First-principles data

With PBE, we obtain for V7Cu3B2C6 in P6/mmm a net magnetization of 0.00 μB per atom.
With optB86b-vdW, we obtain for NaTiNBr in R3m (+3% (0001) biaxial strain, out-of-plane dimension fixed) (remark: doubtful: the smearing may have much effect on the result) a net magnetization of 0.25 μB per atom.
Calculations on AlCoO3 in Pm-3m with r2SCAN yield a net magnetization of 0.00 μB per atom.
Calculations on B2 VFe with r2SCAN (remark: doubtful) yield a net magnetization of 0.38 μB per atom. In experiments on VFe (Pm-3m), the saturation moment per atom is 0.49 μB (CuZn type, 0 K, ordered state).
With PBE+U, we obtain for Fe3Nb4O12F2 in R-3m a net magnetization of 0.57 μB per atom.
Calculations on spinel cobaltosic oxide with LDA (VWN) (remark: doubtful: the run may have ended in a false, metastable or unconverged electronic or spin state) yield a net magnetization of 0.43 μB per atom.
Calculations on fct iron platinum with r2SCAN yield a net magnetization of 1.74 μB per atom. In experiments on it, the net moment is 1.7 μB/atom.
Calculations on Ni8CN in P4/mmm (spins alternating (100) planes) with PBE (remark: doubtful) yield a net magnetization of 0.25 μB per atom.
Calculations on Rb2ZnNiCl6 in P-3m1 with rSCAN yield a net magnetization of 0.20 μB per atom.
Calculations on LiFeHf2O6 in Pmm2 (external pressure of 8 GPa) with HSE06 yield a net magnetization of 0.50 μB per atom.
With r2SCAN, we obtain for Y2CrMnO6 in P2_1/c a net magnetization of 0.70 μB per atom.
Calculations on MnCoB2 in Pmn2_1 (uniaxially strained by +1.6% along [100], zero transverse strain) with PBE yield a net magnetization of 0.49 μB per atom. Measurements on unstrained Co0.5Mn0.5B (alloy, Pnma) find a saturation moment per atom of 0.4245 μB (VSM).
Calculations on elemental iron (Fe) in Fm-3m (+4.5% (110) biaxial strain, out-of-plane dimension fixed) with PBEsol (remark: doubtful) yield a net magnetization of 1.18 μB per atom. In experiments on unstrained Fe (Im-3m), the saturation moment per atom is 2.22 μB (ground state).
With PBE, we obtain for Ba2HgFeS4 in P4/mmm (-0.5% biaxial strain in the (110) plane) a net magnetization of 0.40 μB per atom.
Calculations on MoReS3Se in P3m1 with PBE+D3(BJ) yield a net magnetization of 0.03 μB per atom.
With r2SCAN, we obtain for Pt4Mn3Al in Im-3m (in the unit cell of Ni4Mn3Al) a net magnetization of 1.64 μB per atom.
Calculations on ordered Sr0.5Ca0.5RuO3 in I-42m with r2SCAN yield a net magnetization of 0.40 μB per atom.
Calculations on L10 CoPt with PBEsol yield a net magnetization of 1.11 μB per atom. In the lab, it shows a net moment of 1.2 μB/atom.
With r2SCAN, we obtain for Sr2RuSnO6 in Fm-3m a net magnetization of 0.20 μB per atom.
Calculations on alpha-manganese monotelluride in P6_3/mmc (ε_[0001] = -1.5%, uniaxial) with r2SCAN yield a net magnetization of 0.00 μB per atom.
Calculations on Al3V3As8 in R3 with PBE yield a net magnetization of 0.57 μB per atom.
With PBE, we obtain for cubic lanthanum iron oxide in Pm-3m (external pressure of 7.5 GPa) (remark: doubtful) a net magnetization of 0.53 μB per atom. When LaFeO3 (orthorhombic perovskite, Pnma) at ambient pressure is measured, the saturation moment per atom is 0.0088 μB (single crystal, in a saturating field, weak ferromagnetic moment of canted antiferromagnet).
Calculations on ordered CsNiCl1.5I1.5 in Cm (ferromagnetic order) with r2SCAN yield a net magnetization of 0.40 μB per atom.
With PBE, we obtain for PtCoNi6 in P4/mmm a net magnetization of 0.76 μB per atom.
Calculations on caesium nickel chloride (CsNiCl3) in P6_3/mmc with r2SCAN yield a net magnetization of 0.40 μB per atom.
With LDA, we obtain for Li2CuMn3O8 in R-3m a net magnetization of 0.55 μB per atom.
Calculations on H4MnO2BrCl in Cm (ε_[010] = +0.5%, uniaxial) with PBE yield a net magnetization of 0.56 μB per atom.
Calculations on CrTi6C4Si in P-6m2 with r2SCAN yield a net magnetization of 0.19 μB per atom.
Calculations on FeNiB2 in Imma with LDA yield a net magnetization of 0.17 μB per atom.
With PBE+U, we obtain for Ba2LaMnO5 in P2_1 a net magnetization of 0.44 μB per atom.
Calculations on FeB2N3 in R32 (ferromagnetic order) with LDA yield a net magnetization of 0.12 μB per atom.
With r2SCAN, we obtain for Co2NiCu in Pmm2 (-3.6% biaxial strain in the (001) plane, other dimensions held) a net magnetization of 1.04 μB per atom.